Crystal & Space group & System & experiment & Theory & Remark & Result \\
\hline
rock salt InN & - & - & InN (P63mc): formation enthalpy = -4.2 kcal/mol (298 K) & MACE-MPA-0 (machine-learned potential) & - & enthalpy of formation 0.25 eV per atom \\
MgZn5Se6 & P3m1 & - & - & DFT (LDA) & - & crystal density 5.116 g/cc; nearest-neighbor distance averaged over all atoms 2.427 Å; lattice constant a 3.968 Å; c-axis length 19.64 Å; mean bond length between the Se site and its 4 nearest neighbours 2.439 Å \\
ZnO & P42/mnm & - & ZnO (wurtzite, P63mc): band gap = 3.2 eV & HSE06@PBE & - & theoretical band gap 2.56 eV \\
cerussite (PbCO$_{3}$) & - & +2% biaxial strain in the (001) plane, other dimensions held & unstrained PbCO3 (Pnma): band gap = 4.4 eV & DFT-PBE & - & theoretical band gap 3.27 eV \\
SnGe$_{2}$ & P$\bar{3}$m1 & - & - & DFT-PBE & doubtful & average DOS within approximately ±0.2 eV of the Fermi level 0.067 states/eV per atom \\
AgZn & R$\bar{3}$m & - & - & MACE-MPA-0 (machine-learned potential) & - & VRH shear modulus G 24.33 GPa; aggregate Young's modulus Y (VRH) 66.09 GPa; total energy with respect to the CsCl structure type 8.50 meV/atom; Poisson's ratio (Hill) 0.358; polycrystalline longitudinal sound velocity 3.545 km/s; transverse wave speed c$_{T}$ in a polycrystalline solid 1.667 km/s \\
WTiIr2Co4 & Amm2 & - & - & DFT-r2SCAN & - & average DOS within approximately ±0.2 eV of the Fermi level 0.678 states/eV per atom \\
TiNbO$_{4}$ & I$\bar{4}$m2 & -1.6% uniaxial strain along [110] & - & DFT-r2SCAN & - & lattice constant a 3.892 Å; c-axis length 9.809 Å; crystal density 4.578 g/cc; nearest-neighbor distance averaged over all atoms 1.993 Å; shortest Ti–neighbor distance in the first coordination shell 1.995 Å; longest center-to-vertex distance in the Ti coordination polyhedron 2.034 Å \\
MnCo3 & P4/mmm & +2% biaxial strain in the (001) plane, other dimensions held & unstrained Co0.75Mn0.25 (alloy, Fm-3m): saturation moment per atom = 0.5 μB (magnetisation) & DFT-PBE & - & magnetic moment per atom 2.14 μB per atom \\
NiAs-type MnSb & P63/mmc & -2% biaxial strain in the (0001) plane & - & DFT-PBE & - & perpendicular strain ε$_{⊥}$ along the (0001) normal 1.253 % \\
Ge$_{4}$SSe$_{2}$Te & Pm & - & - & GLLB-SC & - & average electron effective mass 0.29 m0 \\
rock salt GeSe & Fm$\bar{3}$m & - & - & DFT-PBE & - & VRH shear modulus G 44.37 GPa; aggregate Young's modulus Y (VRH) 106.3 GPa; elastic stiffness constant C$_{11}$ 160.6 GPa; elastic stiffness constant C$_{12}$ 7.77 GPa; elastic stiffness constant C$_{44}$ 30.34 GPa; Poisson's ratio (Hill) 0.198 \\
Ga$_{2}$AlBN$_{4}$ & Pm & - & - & DFT-PBEsol & - & reciprocal of the direction-averaged inverse hole effective mass 0.611 m0 \\
rhombohedral CrCl$_{3}$ & R$\bar{3}$ & -2.25% uniaxial strain along [11-20], other dimensions held & CrCl3 (R-3): ordered moment = 2.86 μB (for Cr, at 5.5 K, by neutron diffraction, on a single crystal) & rVV10 & - & largest atomic spin magnetic moment 2.623 Bohr magnetons; strain energy 2.605 meV/atom; uniaxial stress σ (positive in tension) -1.701 GPa \\
K$_{2}$AgVTe$_{4}$ & Fddd & - & - & DFT-PBE & - & cell volume per atom 35.9 A^3/atom \\
AlYO$_{3}$ & P3m1 & +2% biaxial strain in the (0001) plane, other dimensions held & unstrained AlYO3 (Pnma): static permittivity = 15.7 (at microwave frequency) & DFT-PBEsol & - & ε$_{s}$ 14.3 \\